Computed values

TaGa2 (131) [Cmcm]; DFT-r2SCAN; surface formation energy 1.64 J/m2
LiY2AgTe4 (001) [P-4]; r2SCAN+rVV10; VBM depth below vacuum 5.25 eV
Li3Ca2PN4 [P21], gap: HSE06, wavelength: 589, thickness: 500; r2SCAN with independent particles and HSE06's gap, at long wavelengths; n(0) (IPA) 2.08; IPA birefringence Δn(0) in the static limit 0.065
CuNi40IrTe32 [Pm]; DFT-r2SCAN (remark: the magnetic order is undecided); net magnetic moment μ 0.01 μ_B/atom
AgPb2Nb3O10 [Imm2]; HSEsol; net magnetic moment μ 0.00 μ_B/atom
AgCd2InS4 [Cmmm]; r2SCAN+rVV10; density ρ 6.03 g cm⁻³; E_compound − E_competing phases 26 meV atom⁻¹; atomisation energy per atom 3.25 eV atom⁻¹
AgHgTeI (011) [Pmma]; r2SCAN+rVV10 (remark: perhaps lowered by a distortion); surface formation energy 0.28 J/m2
LiBaMgAlGeN4 [I-4]; an estimate of Ce³⁺'s light (PBEsol ΔSCF and a learned potential's force constants); Ce(III) luminescence Stokes shift (est.) 0.16 eV; estimated FWHM of each of the two Ce³⁺ emission bands at 300 K 167 meV
MnHfO3 [R-3]; DFT-r2SCAN; net magnetic moment μ 0.00 μ_B/atom
Li2Ag8Be5Ge4SiS20 [C2], gallium incorporated on the germanium sublattice (Ga_{Ge}); the study of a defect (r2SCAN, against HSE06's band edges); defect formation energy at mid-gap under the most favorable growth conditions 0.05 eV
TaSiAs [P4/nmm]; DFT-r2SCAN; volume per atom 16.1 Å^3/atom [experiment: volume 16.03 Å³/atom (diffraction)]
CaY15In15SiO48 [P1]; DFT-HSE06; net magnetic moment μ 0.00 μ_B/atom